Simulation summary

In the lab, Cd0.5Zn0.5Se (alloy, F-43m) shows a band gap of 2.1 eV (experimental value quoted from Adachi's 2009 compilation). According to HSE06@PBE, ordered Cd$_{0.5}$Zn$_{0.5}$Se (P$\bar{4}$m2) has a calculated maximum gap around the Fermi energy of 1.733 eV and a calculated HOMO-LUMO gap of 1.733 eV. Experiment gives Mg0.5Zn0.5O (alloy) a band gap of 4.5 eV (film). According to r2SCAN, MgZnO2 (P3m1) has a calculated maximum gap around the Fermi energy of 2.118 eV and a calculated HOMO-LUMO gap of 2.118 eV. At the PBE0 level, the Bi$_{S}$ defect in Y$_2$SSe$_2$ (P$\bar{6}$m2) (biaxially strained by -1% in the ordered crystal's own (0001) plane, 1 out of 7) shows a calculated maximum gap around the Fermi energy of 0.767 eV and a calculated HOMO-LUMO gap of 0.000 eV. According to PBEsol, a neutral H interstitial in CdZnTe2 (P3m1) (36-atom cell) has a calculated maximum gap around the Fermi energy of 0.750 eV and a calculated HOMO-LUMO gap of 0.000 eV.